DFT results

compound & symmetry & system & method & remark & result & experimental value \\
\hline
SiO2 & C2221 & - & DFT-PBEsol & - & min. optical phonon freq. at Γ (imag. as negative) 41.06 cm⁻¹ & - \\
ordered Cd$_{0.5}$Hg$_{0.5}$Te & No. 25 & - & MACE-MPA-0 (machine-learned potential) & - & formation energy per atom -0.34 eV per atom & - \\
CaFe$_{2}$Al$_{3}$ & No. 123 & - & SevenNet-0 (machine-learned potential) & - & G$_{H}$ 42.94 GPa; E$_{Hill}$ 111.5 GPa; C11 117.5 GPa; C12 66.78 GPa; C13 83.18 GPa; C33 142.5 GPa & - \\
CaPdPtGe2 & I-4m2 & - & DFT (r2SCAN) & - & ρλ figure of merit for c-axis transport 13.02 10⁻¹⁶ Ω m² & - \\
HgMoO4 & C2/c & +2.4% biaxial strain in the (100) plane & DFT (r2SCAN) & - & average volume per atom 14.2 Å³ per atom & unstrained HgMoO4 (C2/c): volume = 13.58 Å³/atom (diffraction) \\
Ti$_{4}$C$_{3}$ & No. 139 & - & DFT (r2SCAN) & - & e-ph resistivity at 300 K (I ∥ ab) 36.76 μΩ·cm; c-axis ρ$_{e}$-ph at 300 K 29.98 μΩ·cm; electron-phonon coupling strength λ 0.329; electron mean free path (EMFP) at 300 K 6.566 nm & - \\
Y2PdNiAl4 & Amm2 & - & AM05 & - & DOS within ~0.2 eV of E$_{F}$ 0.451 states/eV per atom & - \\
Mg$_{2}$Mn$_{2}$Ti & No. 139 & - & r2SCAN+SOC & doubtful & calculated band gap 0.00 eV & - \\
K6OTe2 & Fm-3m & - & WC & doubtful: it includes the strain energy of another functional's geometry & formation energy per atom -1.03 eV per atom & - \\
ScTiSnN & No. 186 & - & DFT-PBEsol & - & average volume per atom 15.2 Å³ per atom & - \\
BaCd$_{2}$C$_{3}$N$_{6}$ & No. 12 & - & DFT (r2SCAN) & - & average electron effective mass 0.68 m0 & - \\
FeCo$_{2}$Zn & No. 225 & - & vdW-DF-cx & - & min. optical phonon freq. at Γ (imag. as negative) 218.5 cm⁻¹ & - \\